Computed values

Task: estimate the PBE0 result for trigonal Hf₄SnS₃Se₇ in P3m1 (+0.8% uniaxial strain along [1-100]).
Answer: calculated band gap Eg 1.67 eV

Task: estimate the HSE result for hexagonal Zn₃S₂Se in P6₃mc (at 8 GPa).
Answer: calculated band gap Eg 3.23 eV

Q: What does SOGGA11 give for triclinic CuGeSiP₃ in P1 (Cm order with 71% unlike pairs)?
A: The calculated band gap Eg is 0.00 eV.

Q: What does TASK give for tetragonal zirconium platinum antimonide Zr₃Pt₄Sb₄ in I-42m?
A: The calculated band gap Eg is 1.42 eV.

Q: What does GGA-PBEsol give for tetragonal CaSiN₂ in I-42d?
A: The calculated band gap Eg is 3.96 eV.
In experiments on CaSiN2 (orthorhombic, Pbca), the optical gap is 4.16 eV (approximate value, diffuse reflection spectrum).

Task: estimate the HSE result for monoclinic BaSbO₃ in C2/m.
Answer: calculated band gap Eg 1.52 eV
As measured, BaSbO3 (breathing-distorted cubic perovskite, Fm-3m) has a smallest direct gap of 2.54 eV (powder, 300 K, diffuse reflectance spectroscopy).

Task: estimate the HSE result for orthorhombic iron boride Fe₃B in Pnma (+1.5% uniaxial strain along [001]).
Answer: calculated band gap Eg 0.00 eV

Q: What does optPBE-vdW give for triclinic C₁₂H₁₂N₂Se₂ in P-1 (at 3 GPa)?
A: The calculated band gap Eg is 1.90 eV.

Q: What does WC give for tetragonal Rb₂I₃BrF₂ in I4mm?
A: The calculated band gap Eg is 0.95 eV.

Task: estimate the TPSS result for HfZr3Se6Te2 in P3m1 (at 4.5 GPa).
Answer: calculated band gap Eg 0.00 eV

Task: estimate the HSEsol+SOC result for hexagonal intermetallic ScTa₅ in P-62m (at 1 GPa).
Answer: calculated band gap Eg 0.00 eV

Q: What does SG4 give for Cu6SnMoS8 in F-43m (+3.6% shear strain between [110] and [001])?
A: The calculated band gap Eg is 0.58 eV.